Computed values

compound; space group; system; method; volume [Å³ per atom]; experiment
CdHgZn2Se4; P3m1; +3% biaxial strain in the (0001) plane; DFT-PBEsol; 26; -
In5P3As2; I-4m2; -; DFT-PBE; 28; -
InAl5Sb6; C222; +1.2% uniaxial strain along [100]; PET-OMat-S (machine-learned potential); 31; -
HZO; P-4m2; -0.8% biaxial strain in the (001) plane; SevenNet-0+D3(BJ) (machine-learned potential); 11; -
Zn4S2SeTe; P3m1; +1.5% uniaxial strain along [0001]; PET-OMat-S (machine-learned potential); 23; -
In4AlN5; C2/m; +2% biaxial strain in the (001) plane; DFT-PBEsol; 12; -
AgIn5S8; F-43m; -; DFT-PBEsol; 23; -
TiTaRuCu; F-43m; at 2 GPa; DFT-PBE; 15; -
TaTi2C2Si; P-6m2; -0.8% uniaxial strain along [11-20]; SevenNet-0 (machine-learned potential); 12; -
Zr6TiN7; R-3m; +1.5% biaxial strain in the (0001) plane; DFT (LDA); 11; -
Ba3SeTe2; P-6m2; P-6m2 order with 38% unlike pairs; DFT-PBEsol; 40; -
TaNbN; P4/nmm; +1.6% uniaxial strain along [110]; SevenNet-0 (machine-learned potential); 13; -
LuCu4Al8; I4/mmm; -0.5% biaxial strain in the (001) plane; DFT (r2SCAN); 15; -
NaLiMn2S4; Pm; -1.5% biaxial strain in the (001) plane; DFT-PBE; 22; -
Li7NbO6; R3; +3% biaxial strain in the (10-10) plane; PET-OMAD-S (machine-learned potential); 10; -
ZnGeSi2N4; I-4; -; MACE-MPA-0 (machine-learned potential); 12; -
gallium(III) phosphide; R-3m; -; DFT (LDA); 20; GaP (F-43m): volume 20.24 Å³/atom (diffraction)
CdMgSSe; P3m1; +1.5% biaxial strain in the (11-20) plane; DFT (LDA); 25; -
Ga2PAs; P-4m2; -; DFT-PBEsol; 21; -
FePtCo; Imm2; -; DFT-PBE; 13; -
cubic perovskite lead metastannate; -; -; revPBE; 14; PbSnO3 (Fd-3m): volume 15.39 Å³/atom (diffraction)
MgCdHgSe3; P3m1; +0.8% biaxial strain in the (11-20) plane; DFT (r2SCAN); 28; -
Mn3Ir; P63/mmc; +1.6% biaxial strain in the (10-10) plane; PET-OMAD-S (machine-learned potential); 11; -
purple plague (AuAl2); -; +1.6% uniaxial strain along [001]; EAM (force field); 20; unstrained AuAl2 (Fm-3m): volume 18.00 Å³/atom (diffraction)